DFT results

ordered Sn₀.₅Si₀.₅O₂ (Cmmm), biaxially strained by +0.5% in the (001) plane
functional: PBE0@PBE
computed band gap: 4.7 eV

cadmium chromium sulfide thiospinel
functional: DFT (PBEsol)
maximum local spin moment: 2.879 Bohr magnetons
observed: ordered moment = 3 μB (normal cubic spinel, single crystal, for Cr, 2 K, SQUID magnetometry)